C4H5O3F3 (P-1): theory against experiment

Volume
- calculated, r²SCAN+D4: 9.64 Å³/atom
- calculated, r²SCAN+rVV10: 9.34 Å³/atom
- calculated, PET-OMat-S+D3(BJ) (machine-learned potential): 9.987 Å³/atom
- experiment: 9.98 Å³/atom (100 K, diffraction)